Computed values

Ga2AlPSb2 [Imm2] by GGA-PBE => volume 26.7 Å³ per atom
La5Pb3 [P63/mcm] by GGA-PBE => volume 35.5 Å³ per atom
orthorhombic barium titanate by rigid-ion Morse (force field) (remark: doubtful) => volume 12.8 Å³ per atom; vs experimental value: volume = 12.87 Å³/atom (diffraction)
rhombohedral KLiBr$_3$ [R$\bar{3}$c] by PBE+D4 => volume 28.0 Å³ per atom